Simulation summary

Mg2Au4Sn [C2/m, No. 12], Ga_Au (next to 8 Au and 6 Mg), substitution level 1/24 | HSE12 | electronic density of states near the Fermi level (within about 0.4 eV): 0.205 states/eV per atom
Heusler VRu2Ga | optB88-vdW | electronic density of states near the Fermi level (within about 0.2 eV): 0.184 states/eV per atom | mean magnitude of the group velocity on the Fermi surface: 3.906 10⁵ m/s
Ba2SnTe3 [C2/c], (001) surface, 13.6 Å film | r2SCAN meta-GGA | ionization energy: 4.08 eV
(0001) CrIr3 surface [P63/mmc, No. 194], d_slab = 4.3 Å | PBEsol+SOC (remark: doubtful: it includes the strain energy of another functional's geometry) | γ_surf: 2.83 J m-2
(10-11) Nb2W5 surface [R-3m, No. 166], d_slab = 7.6 Å | r2SCAN meta-GGA | electronic density of states near the Fermi level (within about 0.2 eV): 0.813 states/eV per atom
Y2Pd5Ag [I4/mmm, No. 139], Y_Ag (q = 0), 32-atom simulation cell, with respect to the elemental phases | r²SCAN+SOC (remark: doubtful: it includes the strain energy of another functional's geometry) | formation enthalpy: 1.21 eV
(001) Pt2Ni5 surface [C2/m, No. 12], d_slab = 17.0 Å | r2SCAN meta-GGA | workfunction: 4.33 eV
1T-TiTe2 [P-3m1, No. 164], Ge_Ti, substitution level 1/9 | r²SCAN+D3(BJ) | electronic density of states near the Fermi level (within about 0.4 eV): 0.424 states/eV per atom
(101) LaRu2Sb2 surface [I4/mmm, No. 139], d_slab = 12.3 Å | N12 (remark: doubtful: it includes the strain energy of another functional's geometry) | γ_surf: 1.38 J m-2
YSc2Cu [Cmcm, No. 63], Sc_Y (q = 0), 32-atom supercell | rMS-RPBEl | electronic density of states near the Fermi level (within about 0.4 eV): 1.062 states/eV per atom
La4InGa3O12 [P-1, No. 2] | SevenNet-l3i5 (machine-learned potential) | polycrystalline shear wave velocity: 3.078 km s⁻¹ | elastic Debye temperature θ_D: 437.6 K
Y3ZnGa2 [P-3m1, No. 164] | DFT (PBEsol) (remark: without LO-TO splitting) | top zone-centre optical mode: 188 cm-1
(010) σ-Ni2P2O7 surface [P21/c, No. 14], d_slab = 14.7 Å | HISS (remark: not the ground state) | E_vac − E_CBM: 3.33 eV
Fe5Ni, (010) film, approx. thickness: 15 Å, orientation: {110} (parent cubic basis), substitution: Mn for outermost Fe | r2SCAN meta-GGA (remark: doubtful: the result may owe much to the strain of another method's geometry) | workfunction: 3.87 eV
(110) Mg2SSe surface [I-42d, No. 122], d_slab = 12.3 Å | PBEsol+D3 | ionization energy: 6.15 eV
PdSe2 [P21/c, No. 14], Co_Pd, substitution level 1/12 | DFT-LDA (remark: doubtful: it includes the strain energy of another functional's geometry) | substitution energy: -0.92 eV
ScZr2N3, (10-10) film, approx. thickness: 11 Å, orientation: {211} (parent cubic basis), substitution: P for outermost N | DFT (PBEsol) | average nearest-neighbour interatomic distance: 2.232 Å | thickness t measured between outermost atomic centres: 11.29 Å | nearest-neighbour distance from a substitution site to the rest of the slab: 2.581 Å
LiLa2FeO6 [R-3, No. 148] | TASK (remark: not the ground state) | largest local magnetic moment (spin contribution): 2.794 μB
YRh2B2C [I4/mmm, No. 139] | HSE06 hybrid DFT | electronic density of states near the Fermi level (within about 0.2 eV): 0.215 states/eV per atom
(100) Hf2Ni2Zn3 surface [C2/m, No. 12], d_slab = 8.2 Å | r2SCAN meta-GGA | workfunction: 3.81 eV
(10-10) NiAs-type NbS surface, d_slab = 14.1 Å | DFT-LDA | electronic density of states near the Fermi level (within about 0.2 eV): 0.667 states/eV per atom
YI3, neutral I vacancy (2-fold site) in a sheet, 32-atom cell | r2SCAN meta-GGA | ionization energy: 4.31 eV
(001) Y2Ta2C3 surface [C2/m, No. 12], d_slab = 16.3 Å | DFT-LDA | workfunction: 4.06 eV
Ag2SiSe3 [P21/c], (010) surface, 10.3 Å film | r²SCAN+rVV10 | E_vac − E_CBM: 3.77 eV
ZrSe2 [C2/m, No. 12] | HSE06 hybrid DFT | calculated electronic band gap: 0.00 eV [measured: ZrSe2 (P-3m1): band gap = 1.12 eV (single crystal, optical absorption)]
(110) ScAu2Zn surface [Fm-3m, No. 225], d_slab = 9.2 Å | DFT (PBEsol) | workfunction: 4.09 eV
Sr4Zn3SF13 [Pm, No. 6], near configuration | DFT (PBEsol) (remark: doubtful: the reference from which the result counts may be unsound) | defect–defect interaction energy (negative if attractive): -1.250 eV
Ba4Au3 [P-1] | DFT (PBEsol) (remark: doubtful: it relaxed to a cell whose proportions differ from the given one's by over 8%) | lowest zone-centre optic mode frequency (negative when imaginary): 29.36 cm-1
(110) β-Co2As2O7 surface [C2/m, No. 12], d_slab = 14.9 Å | HSE06 hybrid DFT | calculated electronic band gap: 3.68 eV
NiCl2 [P63mc, No. 186], Sb_Ni, substitution level 1/18 | rVV10 | net spin magnetisation per cell: 33 μB | largest local magnetic moment (spin contribution): 1.486 μB
Cs2PtSSe [Imm2, No. 44], V_Pt (q = 0), 35-atom simulation cell, with respect to the elemental phases | PET-OMat-S (machine-learned potential) | formation enthalpy: 2.00 eV
MgZrSb2 [P-3m1, No. 164] | DFT-LDA (remark: doubtful: it includes the strain energy of another functional's geometry) | formation energy: -0.53 eV per atom